First-principles data

HSE06 run on K2SnF6 (space group Fm-3m, #225) finished: calculated minimum direct band gap = 7.852 eV
PBEsol+SOC run on Li3RhO4 (space group I4/mmm) finished: net magnetization = 0.24 Bohr magnetons per atom
TPSS run on Ni (space group Fm-3m), +0.75% uniaxial strain along [111] finished: cell volume per atom = 10.5 A^3/atom; vs experiment: unstrained Ni (Fm-3m): volume 10.94 Å³/atom (293 K, diffraction)
HSE06 run on NbRuCo (space group P63/mmc, #194) (remark: without LO-TO splitting) finished: highest optical phonon frequency at Γ = 270 1/cm
r2SCAN+D3(BJ) run on V2WS4Te2 (space group P3m1, #156) (remark: doubtful: it includes the strain energy of another functional's geometry) finished: enthalpy of formation = -0.71 eV atom⁻¹
PBEsol run on Ta5VRhNi (space group P1, #1), P1 configuration, 58% heteroatomic pairs finished: calculated E_gap = 0.00 eV
LDA run on Al3N2Sb (space group Immm, #71) (remark: doubtful: it relaxed to a cell whose proportions differ from the given one's by over 8%; without LO-TO splitting) finished: highest optical phonon frequency at Γ = 641 1/cm
LDA run on SbOBr (space group P4/nmm) finished: cell volume per atom = 18.8 A^3/atom